Calculated properties

We ran PBEsol on the (11-20) surface of MgTi4InN2 (P-6m2) (6.1 Å film) and found that its N(E) within ~0.2 eV of E$_{F}$ is 0.798 states/eV per atom.
We ran r2SCAN on Ge substituting for Sb in Sc3Hf2Sb3 (P63/mcm) (1 in 12) and found that its N(E) within ~0.4 eV of E$_{F}$ is 0.615 states/eV per atom.
We ran r2SCAN on lead at the indium position (next to 1 As and 3 P) in In$_{2}$Ga$_{4}$PAs$_{5}$ (P3m1, No. 156) (1 out of 8) and found that its substitution energy is 1.60 eV.
In experiments on CdSnF6 (R-3), the volume is 15.06 Å³/atom (diffraction). We ran PBEsol on CdSnF$_{6}$ (P4/mmm, No. 123) and found that its volume per atom is 19.1 Å3/atom.
When Pd substituting for Ta in Ba2LaTaO6 (R-3) (1 in 4) is calculated with PBEsol+SOC (remark: doubtful: the moment doesn't fit the electron count, so bands are partly filled on this k-mesh), the cell spin magnetic moment is 0.807 Bohr magnetons, the maximum local spin moment is 0.239 Bohr magnetons and the largest magnitude of the atomic orbital moment μ$_{L}$ is 0.183 Bohr magnetons.
We ran r2SCAN on silver at the indium position in Pt$_{7}$In (Fm-3m, No. 225) (1 out of 4) and found that its cell parameter a is 7.938 angstrom, its ⟨d$_{NN}$⟩ (dopant site, 12-fold coordination) is 2.807 angstrom and its relative variation of the volume per atom is -0.530 %.
We ran PET-OMat-S (machine-learned potential) on Hf8Co4Cu3Rh (I4/mmm) and found that its G$_{VRH}$ is 36.16 GPa, its E$_{Hill}$ is 99.98 GPa, its highest Gamma-point phonon wavenumber of the calculated cell is 175.3 1/cm, its mixing enthalpy with respect to P4/mmm Hf$_{2}$CoRh and P4/mmm Hf$_{2}$CoCu is 0.972 meV atom⁻¹, its Poisson's ratio (Voigt–Reuss–Hill average) is 0.382 and its polycrystalline longitudinal sound velocity is 3.911 km s⁻¹.
When the (10-10) Al$_{3}$As$_{2}$Sb surface (P6$_{3}$mc, No. 186) (10.7 Å thick film) is calculated with HSE12s, the conduction band minimum below the vacuum level is 3.73 eV.
We ran r2SCAN on a neutral indium antisite on the yttrium site in LaY$_{2}$ScIn$_{4}$ (R-3m, No. 166) (periodic cell with 32 atoms) (remark: doubtful: the result may have an error that comes from the set-up or the analysis) and found that its average outward movement of the atoms coordinating the defect site is -0.040 angstrom.
We ran r2SCAN+rVV10 on the (100) surface of V8N (P42/mnm) (4.3 Å film) and found that its N(E) within ~0.2 eV of E$_{F}$ is 1.497 states/eV per atom.
When Co$_{2}$Cu$_{5}$ (Immm, No. 71) is calculated with r2SCAN, the volume per atom is 11.4 Å3/atom.
We ran LDA on silicon at the arsenic position in InAsS$_{3}$ (Pnma, No. 62) (1 out of 8) (remark: doubtful) and found that its cell spin magnetic moment is 0.257 Bohr magnetons and its maximum local spin moment is 0.056 Bohr magnetons.
We ran vdW-DF3-opt2 on a neutral vacancy on the germanium sublattice in Sc$_{2}$RhGeSi (C2/m, No. 12) (periodic cell with 30 atoms) and found that its N(E) within ~0.4 eV of E$_{F}$ is 0.671 states/eV per atom.
When nitrogen at the oxygen position (site 1 of 2) in LiGaMn$_{2}$O$_{6}$ (R3, No. 146) (N doping level: 16.7%) is calculated with PBEsol+DMFT, the largest local d moment surviving at long times in the paramagnet is 2.870 Bohr magnetons and the largest instantaneous d-shell moment m$_{inst}$ is 3.106 Bohr magnetons.
As measured, NbTe2 (C2/m) has a volume of 26.20 Å³/atom (diffraction). When 1T-NbTe$_{2}$ is calculated with r2SCAN+D3(BJ), the volume per atom is 26.9 Å3/atom.
When the (010) RuRh$_{2}$Pt$_{6}$ surface (C2/m, No. 12) (3.9 Å thick film) is calculated with r2SCAN+SOC, the N(E) within ~0.2 eV of E$_{F}$ is 1.628 states/eV per atom.
When the (110) HfFe$_{2}$Ge surface (Fm-3m, No. 225) (8.4 Å thick film) is calculated with PBEsol, the surface energy γ is 2.30 J/m^2.
We ran PBEsol on the (010) ordered InP$_{0.5}$As$_{0.5}$ surface (Pmc2$_{1}$, No. 26) (7.3 Å thick film) and found that its surface energy γ is 0.48 J/m^2.
We ran PET-OMat-S (machine-learned potential) on PtCu$_{6}$ (R-3, No. 148) and found that its G$_{VRH}$ is 48.21 GPa, its E$_{Hill}$ is 131.2 GPa, its elastic tensor component C$_{11}$ is 240.9 GPa, its elastic tensor component C$_{12}$ is 123.4 GPa, its elastic tensor component C$_{13}$ is 106.5 GPa and its elastic tensor component C$_{33}$ is 256.2 GPa.
We ran PET-OMAD-S (machine-learned potential) on Hf$_{5}$Ti$_{2}$C$_{3}$N$_{4}$ (R3m, No. 160) and found that its G$_{VRH}$ is 163.5 GPa, its E$_{Hill}$ is 400.5 GPa, its elastic tensor component C$_{11}$ is 452.4 GPa, its elastic tensor component C$_{12}$ is 123.8 GPa, its elastic tensor component C$_{13}$ is 154.2 GPa and its elastic tensor component C$_{33}$ is 415.2 GPa.
We ran SCAN+rVV10 on 6R-TaSe$_{2}$ (R3m, No. 160) and found that its N(E) within ~0.4 eV of E$_{F}$ is 0.536 states/eV per atom.
When a neutral In vacancy (site 3 of 5) in In5NP2As2 (Cm) (30-atom cell) is calculated with PBEsol (remark: doubtful), the cell spin magnetic moment is 0.455 Bohr magnetons and the maximum local spin moment is 0.030 Bohr magnetons.
When CaPd$_{2}$NiGa$_{4}$ (R-3m, No. 166) is calculated with HSE06 (remark: doubtful: it includes the strain energy of another functional's geometry), the enthalpy of formation is -0.62 eV per atom.
We ran PBEsol on ordered Ti$_{3}$Te$_{0.5}$Se$_{0.5}$ (Pm-3, No. 200) and found that its N(E) within ~0.4 eV of E$_{F}$ is 1.317 states/eV per atom, its highest Gamma-point phonon wavenumber of the calculated cell is 279.8 1/cm and its mixing enthalpy with respect to Pm-3n Ti$_{3}$Te and Pm-3n Ti$_{3}$Se is 16.20 meV atom⁻¹.